formula, symmetry, case, functional, remark, result, expt.
C1b MnPtSb, -, -, revPBE, -, net spin moment 1.35 μ_B/atom, saturation moment per atom = 1.33 μB (C1_b half-Heusler)
Na2CO3, C2/m, +2% biaxial strain in the (010) plane, r2SCAN, -, effective mass of electrons 0.61 m_e, -
trigonal WMo2N3, P-3m1, +2% uniaxial strain along [0001], PBEsol, -, density of states within about 0.4 eV of the Fermi energy 0.482 states/eV per atom; E_strain 7.781 meV per atom; tension-positive uniaxial stress 12.57 GPa, -
monoclinic Sc2In2AlN5, C2/m, -0.75% uniaxial strain along [010], PBE, -, calculated Eg (direct) 1.656 eV, -
hexagonal close-packed Sn, -, -, PBEsol, -, V/N 26.1 Å³ per atom, Sn (I41/amd): volume = 27.05 Å³/atom (diffraction)
monoclinic PtCoNi2Si4, Pm, on the lattice of PtPdNi2Si4, PBEsol, -, density of states within about 0.2 eV of the Fermi energy 0.302 states/eV per atom, -
3C-GaP, -, -, LDA, -, calculated Eg (direct) 1.887 eV, smallest direct gap = 2.74 eV (gap at the Γ point)
AuCuSnBi, P3m1, -, PBE, -, unit cell dimension a 4.444 Å; lattice constant c 5.371 Å; crystal density 10.63 g cm⁻³; average nearest-neighbor distance 2.737 Å, -
cubic LaFeO3, Pm-3m, at 7.5 GPa, PBEsol+U, doubtful, V/N 11.4 Å³ per atom, "LaFeO3 (Pnma) at ambient pressure: volume = 12.14 Å³/atom (275 K, diffraction)"
tetragonal HfZrGe2, P4/mmm, -, PBE, -, Debye characteristic temperature from elastic data 290.9 K, -
hexagonal Zr4CdAlC2, P-6m2, -, r2SCAN, -, density of states within about 0.2 eV of the Fermi energy 0.505 states/eV per atom, -
monoclinic Al8O8TeSe3, C2/m, at 7.5 GPa, PBEsol, -, calculated E_gap 0.00 eV, -
trigonal Ba2TiVS6, P-3m1, +2.25% biaxial strain in the (0001) plane, PBEsol, -, V/N 22.2 Å³ per atom, -
2H-SnS2, -, -, PBE+D3(BJ), -, calculated Eg (direct) 1.611 eV, smallest direct gap = 2.88 eV (optical measurement)
monoclinic HfZrO4, P2_1/c, -, SevenNet-l3i5 (machine-learned potential), -, E − E(I41/a) -9.66 meV per atom, -
half-Heusler TiPtGe, F-43m, "+1.6% biaxial strain in the (001) plane, other dimensions held", HSE06, -, calculated Eg (direct) 2.515 eV, -